When PaO2F [Fm-3m] is calculated with DFT (r2SCAN), the density is 11.40 g/cm3 and the cohesive energy is 6.96 eV atom⁻¹.
We ran DFT (PBE) on rutile PdO2 and found that its formation energy from the elements is -0.29 eV atom⁻¹.
We ran DFT (r2SCAN) on LuNi2O4 [I41/a, #88] and found that its computed E_gap is 0.00 eV.
We ran r2SCAN+rVV10 on RhOF [Pmmn] and found that its magnetic moment is 0.00 μ_B/atom.
We ran r2SCAN+rVV10 on Nb4Te17I4 [C2/c, #15] and found that its formation energy from the elements is -0.36 eV atom⁻¹.
We ran DFT (r2SCAN) on CdIn2Se4 [I-42m, #121] and found that its high-frequency dielectric constant is 6.81.
When Ac2TlSb4 [P-4m2, #115] is calculated with r2SCAN+rVV10, the atomic volume is 33.4 Å³ per atom.
When LiZnPS4 [I-4, #82] is calculated with r2SCAN+rVV10, the atomic volume is 20.9 Å³ per atom. In experiments on LiZnPS4 (I-4), the volume is 20.96 Å³/atom (diffraction).
We ran r2SCAN+U on PbFe2O4 [P1, #1] and found that its computed direct band gap is 3.23 eV.
We ran DFT (r2SCAN) on SnTa2MoS6 [P6322, #182] (species: S, start: crystal) and found that its reaction energy for loss of solid sulfur is 1.37 eV per S atom and its mass fraction released as S in the first step is 4.2 %.
We ran DFT (PBE) on AgO [C2/m, #12] and found that its atomic volume is 14.4 Å³ per atom. As measured, AgO (C2/c) has a volume of 13.33 Å³/atom (diffraction).
We ran hybrid DFT (HSE06) on AgHgSCl [Pmma, #51] and found that its computed direct band gap is 2.68 eV.